Calculations on HfSnO4 (space group Pm) with QSGW (remark: doubtful: the cells may differ in a second way, such as a distortion that only some of them made, so their differences needn't come from the stated change) yield a computed Eg (direct) of 4.805 eV. Calculations on In2B2N3As (space group Imm2) with SCAN0 yield a computed Eg (direct) of 1.501 eV. With HSE06+D3, we obtain for In4Ga2Se5S (space group P3m1) (+2.4% [1-100] uniaxial strain) a computed Eg (direct) of 1.161 eV, a harmonic mean of the directional hole effective masses of 0.310 mₑ, a strain energy per atom of 2.649 meV per atom and a σ_uniaxial (tensile > 0) of 1.498 GPa. With MN12-SX, we obtain for Na2PdBr6 (space group R-3) a computed Eg (direct) of 2.068 eV. Calculations on Rb2TeO2F4 (space group I4/m) (-1.5% [100] uniaxial strain) with DD-r2SCANH yield a computed Eg (direct) of 8.719 eV and a median energy of optical excitations of 19.04 eV. With EV93, we obtain for Zn3SnHg2S6 (space group P1) (-3.6% [100] uniaxial strain) a computed Eg (direct) of 1.422 eV. Calculations on Rb3AlF6 (space group I4/m) with M06-SX yield a computed Eg (direct) of 8.943 eV. Calculations on Na3Ag3Bi2 (space group R-3m) with GW (G0W0@r2SCAN) yield a computed Eg (direct) of 0.721 eV and a median energy of optical excitations of 2.036 eV. With HSEsol, we obtain for CsNaInBi (space group R3m) a computed Eg (direct) of 0.878 eV and a harmonic mean of the directional hole effective masses of 0.348 mₑ. Calculations on Cs2UO4 (space group I4/mmm) with HSE06 yield a computed Eg (direct) of 3.841 eV. Calculations on TlGaF6 (space group R-3) (in the unit cell of InGaF6) with DD-r2SCANH yield a computed Eg (direct) of 7.367 eV. With HSE06, we obtain for PbSbAsO6 (space group P312) (in the unit cell of BaSbAsO6) a computed Eg (direct) of 4.171 eV and a harmonic mean of the directional hole effective masses of 0.640 mₑ. With HSE06, we obtain for Zn2GeSiP4 (space group I-4) a computed Eg (direct) of 2.098 eV and a harmonic mean of the directional hole effective masses of 0.315 mₑ. Calculations on ordered SnSe1.25S0.75 (space group Pm) with HSE06+D3(BJ) yield a computed Eg (direct) of 1.405 eV. With PBEsol, we obtain for potassium tetrachloroplumbate(II) (space group C2/m) a computed Eg (direct) of 3.398 eV. Calculations on Na2BrI (space group P4/mmm) with GW (G0W0@PBEsol) yield a computed Eg (direct) of 6.064 eV. With HSE06, we obtain for Ge4Sn2S3Te3 (space group P3m1) a computed Eg (direct) of 0.770 eV. Calculations on ScPb2TaO6 (space group P4/mmm) (at 8 gigapascals) with vdW-DF-cx yield a computed Eg (direct) of 1.907 eV. Calculations on Sr2Ca2SiGe (space group Imma) (+1.5% biaxial strain parallel to (001)) with HSE06 yield a computed Eg (direct) of 1.109 eV, a strain energy per atom of 1.971 meV per atom and an average in-plane stress (σxx + σyy)/2 (tensile > 0) of 0.689 GPa. With HSE06, we obtain for Sc2O3 (space group C2/m) (+2.4% shear strain between [001] and [010]) a computed Eg (direct) of 5.712 eV. When unstrained Sc2O3 (Ia-3) is measured, the band gap is 6.3 eV. Calculations on cadmium stannate (space group C2/m) with SCAN yield a computed Eg (direct) of 1.001 eV. Calculations on aluminum tantalate (space group Cmcm) with r2SCAN yield a computed Eg (direct) of 4.652 eV. Calculations on In6WO12 (space group R-3) (+1.5% (11-20) biaxial strain, out-of-plane dimension fixed) with HSE06 yield a computed Eg (direct) of 3.581 eV and an average in-plane stress (σxx + σyy)/2 (tensile > 0) of 5.644 GPa. Calculations on Mg2SbPO6 (space group Cmcm) with HSE06 yield a computed Eg (direct) of 4.595 eV. Calculations on CsBiSSe (space group R3m) (+1.6% biaxial strain in the (0001) plane) with r2SCAN+SOC yield a computed Eg (direct) of 1.287 eV. With evGW0@r2SCAN, we obtain for MgSc2SiSe6 (space group R-3) a computed Eg (direct) of 1.777 eV. With GW (G0W0@PBEsol), we obtain for PbSrTi2O6 (space group I-42m) (at 4 gigapascals) a computed Eg (direct) of 3.589 eV. Calculations on Pb4GeSe2Te3 (space group I4mm) (in the unit cell of Pb4SnSe2Te3) with LC-ωPBE+SOC yield a computed Eg (direct) of 3.394 eV. With sX-LDA, we obtain for La2CdZnP2O2 (space group P-4m2) (in the unit cell of La2CdZnAs2O2) a computed Eg (direct) of 1.577 eV. With rev-vdW-DF2, we obtain for W2Mo2S2Te5Se (space group Cm) (-1.5% biaxial strain parallel to (001)) a computed Eg (direct) of 1.003 eV. Calculations on InSiGe2C3N (space group Pm) (in the unit cell of GaSiGe2C3N) with HSE06 yield a computed Eg (direct) of 3.836 eV and a harmonic mean of the directional hole effective masses of 0.560 mₑ. Calculations on ordered Sr0.25Ca0.75Po (space group Pm-3m) with HSE06 yield a computed Eg (direct) of 2.165 eV and a median energy of optical excitations of 5.169 eV.